Computed values

Q: What does HSE06 give for SrAu2AgAl2 (P-3m1) (remark: doubtful: it includes the strain energy of another functional's geometry)?
A: The formation enthalpy is -0.5 eV per atom.

Q: What does r2SCAN give for monoclinic AlCoSi (P2<sub>1</sub>/m)?
A: The formation enthalpy is -0.4 eV per atom.

Q: What does HSE06 give for orthorhombic C<sub>6</sub>PbSi<sub>5</sub> (Pmm2) (remark: doubtful)?
A: The m<sub>e</sub>* is 0.29 m_e.

Measurements on unstrained Li2O (Fm-3m) find a volume of 8.18 Å³/atom (diffraction).
Task: estimate the PBEsol result for Li2O (P42/mnm) (-1.5% uniaxial strain along [100]).
Answer: volume per atom 9 A^3/atom